{"compound": "Ti2InC", "space_group": "P63/mmc", "method": "r2SCAN", "phonon-limited resistivity at 300 K [μΩ cm]": 11.9, "measured": "resistivity = 20 μΩ cm (polycrystal, 295 K)"}